TiRh (P4/mmm): theory against experiment

Volume. Experiment gives 14.95 Å³/atom (diffraction). Calculations give 14.59 Å³/atom with r2SCAN+rVV10, 14.58 Å³/atom with HSE06, 15.31 Å³/atom with LAK, 14.98 Å³/atom with PBE, 14.62 Å³/atom with PBE0, 14.46 Å³/atom with SG4, 14.78 Å³/atom with r2SCANh, 14.88 Å³/atom with optB88-vdW, 14.16 Å³/atom with revPBE+D3, 14.43 Å³/atom with PBEsol, 14.08 Å³/atom with LDA, 14.69 Å³/atom with TM, 14.72 Å³/atom with r2SCAN and 14.5 Å³/atom with r2SCAN0.

Lattice constant a. Experiment gives 2.95 Å (tetragonally distorted CsCl type), 2.951 Å (diffraction), 4.173 Å (CuAu type) and 2.988 Å (diffraction). Calculations give 2.953 Å with optB88-vdW, 2.927 Å with vdW-DF-cx, 2.931 Å with HSE06, 2.918 Å with PBE0, 2.929 Å with r2SCAN+D3, 2.923 Å with PBEsol, 2.938 Å with vdW-DF3-opt2, 2.905 Å with revPBE+D3, 2.943 Å with r2SCAN, 2.96 Å with PBE, 2.925 Å with PBE+D3, 2.925 Å with MS2, 2.894 Å with LDA and 2.926 Å with r2SCAN0.

Lattice constant c. Measurements give 3.354 Å (diffraction), 3.36 Å (tetragonally distorted CsCl type) and 3.35 Å (diffraction). Calculations give 3.379 Å with HSEsol, 3.4 Å with r2SCAN, 3.464 Å with B3LYP, 3.385 Å with r2SCAN+D4, 3.434 Å with PBE0, 3.42 Å with rVV10, 3.408 Å with PBE, 3.357 Å with LDA, 3.471 Å with vdW-DF2, 3.387 Å with r2SCAN0, 3.378 Å with PBEsol, 3.385 Å with r2SCAN+rVV10, 3.4 Å with HSE06 and 3.348 Å with HSE06+D3.